Computed values

At the r2SCAN+rVV10 level, PdS$_2$ (R$\bar{3}$m) shows an atomic volume of 19.5 Å^3/atom. In experiments on PdS2 (Pbca), the volume is 18.99 Å³/atom (diffraction).
At the r²SCAN level, Ca$_2$MgC$_3$P$_2$ (P$\bar{3}$m1) shows a bulk modulus of 72 GPa.